Computed values

At the DFT (LDA) level, Li2SrGeS4 (I-42m) ((001)-plane biaxial strain: +1.6%) shows a strain normal to the (001) plane of -1.476 %.

According to PBE+D3(BJ), WMoS2Se2 (P-6m2) ((0001) in-plane biaxial strain of +3%, no out-of-plane cell relaxation) (remark: doubtful: the gap is so narrow that the bands may be crossed or inverted) has a calculated band gap of 0.10 eV. As measured, WMoS2Se2 (alloy, P63/mmc) has an optical gap of 1.74 eV (nanostructure, UV-Vis absorbance).